First-principles data

1. NaCuTa₂N₄ (#164): HSE06 calculated minimum direct band gap 2.13 eV, calculated band gap in the presence of spin-orbit coupling 1.79 eV
2. LiAl₂SbO₆ (#146): HSE06 calculated minimum direct band gap 5.77 eV, density 4.92 g/cm3, formation energy ΔEcp relative to the most competing phases 44 meV atom⁻¹
3. magnesite (MgCO3) (R-3c): HSE06 calculated minimum direct band gap 7.77 eV, density 3.00 g/cm3, formation energy ΔEcp relative to the most competing phases -124 meV atom⁻¹; vs experiment: density = 2958 kg/m³ (293 K)
4. Na₃BiO₃ (#217): HSE06 calculated minimum direct band gap 4.18 eV
5. Ac(HF₂)₃ (#200): HSE06 calculated minimum direct band gap 10.31 eV, density 5.35 g/cm3, formation energy ΔEcp relative to the most competing phases -18 meV atom⁻¹
6. BaSbO₂Cl (#63): HSE06 calculated minimum direct band gap 4.04 eV
7. Ba₃CaMoO₇ (#10): HSE06 calculated minimum direct band gap 2.98 eV
8. RbNaSiO₃ (#4): HSE06 calculated minimum direct band gap 5.90 eV
9. YCd₂InS₄ (#166): HSE06 calculated minimum direct band gap 1.91 eV, density 4.48 g/cm3
10. PtO₂ (#164): HSE06 calculated minimum direct band gap 3.87 eV, density 8.93 g/cm3, formation energy ΔEcp relative to the most competing phases 38 meV atom⁻¹; vs experiment: PtO2 (phase not stated): density = 10200 kg/m³ (298 K)
11. BiCl3 (Pnma): HSE06 calculated minimum direct band gap 4.53 eV
12. Rb2CuGaP2 (Pmmn): HSE06 calculated minimum direct band gap 0.65 eV
13. PbGeBr₂Cl₂ (#1): rev-vdW-DF2 calculated minimum direct band gap 2.48 eV
14. NO₃Cl (#4): vdW-DF3-opt2 calculated minimum direct band gap 2.93 eV
15. NaBaHg2F5 (I4/mcm): HSE06 calculated minimum direct band gap 2.40 eV
16. NaY(PO₄)F (#12): HSE06 calculated minimum direct band gap 7.59 eV
17. TlBH₄ (#62): HSE06 calculated minimum direct band gap 4.54 eV
18. CsSnTaS₅ (#1): HSE06 calculated minimum direct band gap 2.44 eV, calculated band gap in the presence of spin-orbit coupling 2.37 eV
19. K₂HfCl₆ (#87): HSE06 calculated minimum direct band gap 5.55 eV
20. GeICl (#62): HSE06 calculated minimum direct band gap 3.25 eV
21. ZrVO₃(PO₄) (#148): r2SCAN calculated minimum direct band gap 3.39 eV
22. scheelite-type HfGeO₄: HSE06 calculated minimum direct band gap 6.36 eV
23. Li₂MgGeO₄ (#12): HSE06 calculated minimum direct band gap 5.67 eV; vs experiment: Li2MgGeO4 (orthorhombic Pmn2_1, Pmn21): band gap = 5.47 eV (powder, 300 K, diffuse reflectance spectroscopy)
24. tetragonal CsSnBr₃: HSE06 calculated minimum direct band gap 0.92 eV